r2SCAN+rVV10 gives A15 Nb3Ga a density of states within about 0.4 eV of the Fermi level of 1.210 states/eV per atom.
LAK gives Se substituting for N (next to 6 Ti) in Hf2Ti3N5 (Immm) (10% Se) a density of states within about 0.4 eV of the Fermi level of 0.373 states/eV per atom.
HSE06@PBE gives the (0 1 0) surface plane of GeSi2N4 (P2_1/m, No. 11) (5.9 Å film) a theoretical smallest direct gap of 2.903 eV.
LDA predicts that As_Sn in lonsdaleite-type tin (25% As) has a lattice constant a of 4.620 Å, a lattice constant c of 6.775 Å, a mean distance from the doped site to its 4 nearest neighbours of 2.694 Å and a change in volume per atom of -7.212 %.
PBE predicts that In_Mo in WMoSSe3 (P3m1, No. 156) (1 in 4) (remark: doubtful) has a net spin moment of the cell of 0.000 μB and a largest spin moment on one atom of 0.000 μB.
PBE+D3(BJ) predicts that W2Mo2Se7Te (Pm, No. 6) has a mean spacing of the layers of 6.436 Å.
optB86b-vdW predicts that the (10-10) surface plane of ordered Sn0.5Ge0.5 (P-3m1, No. 164) (11.3 Å film, hydrogen-capped) has a work function of 4.5 eV.
r2SCAN+D3(BJ) gives N substituting for S (next to 3 In) in InGaSSe (R3m) (1 in 8) (remark: doubtful) a net spin moment of the cell of 0.994 μB.
PBE gives Cd2HgS2Se (P3m1, No. 156) a volume of 28 Å³ per atom.
PW91 predicts that AlIn3P2As2 (Pm, No. 6) (remark: doubtful: it includes the strain energy of another functional's geometry) has a formation energy of -0.3 eV per atom.
PBEsol predicts that the (1 1 0) surface plane of CoCuAl2 (P4/mmm, No. 123) (10.1 Å film) has a surface energy of 1.8 J/m².
PBE+D3 predicts that the (100) surface of LaCuSb2 (P4/nmm) (4.4 Å film) (remark: doubtful) has a density of states within about 0.2 eV of the Fermi level of 0.405 states/eV per atom.
AM05 predicts that N_O (site 3 of 5) in Sc2GeSiO7 (Cm, No. 8) (14.3% N) has a theoretical widest gap near the Fermi level of 2.700 eV and a theoretical gap between filled and empty levels of 0.264 eV.
LDA gives the (010) surface of Ga3P2As (Imm2) (11.7 Å film) an electron affinity of 4.4 eV.
PBE+D3(BJ) predicts that As_S (next to 1 Cd and 3 Hg) in ordered Cd0.5Hg0.5S (R3m, No. 160) (1 in 14) (remark: doubtful: it includes the strain energy of another functional's geometry) has a substitution energy of 1.8 eV.
Experimentally, bulk LaCl3 (P63/m) has an optical gap of 6.53 eV (10 K, luminescence excitation spectrum). PBE predicts that the (0001) surface of hexagonal LaCl3 (P63/m) (8.8 Å film) has a theoretical smallest direct gap of 3.785 eV.
r2SCAN predicts that TaNbW2As8 (Cm) has a volume of 18 Å³ per atom.
rev-vdW-DF2 gives the (1 0 0) surface plane of ordered W0.5Mo0.5N (Imm2, No. 44) (7.1 Å film) a work function of 4.7 eV.
HSE06@PBE predicts that a two-dimensional structure of ZnI2O6 (P3, No. 143) (2 layers) has a theoretical smallest direct gap of 4.351 eV.
Experimentally, TiSi (orthorhombic, Pnma) has a formation enthalpy of -39.2 kcal/mol. revPBE predicts that TiSi (Cmmm) (remark: doubtful: it includes the strain energy of another functional's geometry) has a formation energy of -0.5 eV per atom.
PBEsol predicts that Sr2HfZrO6 (I4/m, No. 87) has an energy of mixing from SrHfO3 and SrZrO3 in the I4/mcm structure of 0.154 meV/atom.
r2SCAN gives the (10-10) surface plane of molybdenum phosphide (P6_3/mmc, No. 194) (14.0 Å film) a density of states within about 0.2 eV of the Fermi level of 0.468 states/eV per atom.
PBE predicts that the (0 1 0) surface plane of Ga2AlP2As (Imm2, No. 44) (7.8 Å film) has an ionization energy of 5.4 eV.
PBE gives ordered Al0.6Ga0.4P (I-4m2, No. 119) a formation energy of -0.6 eV per atom.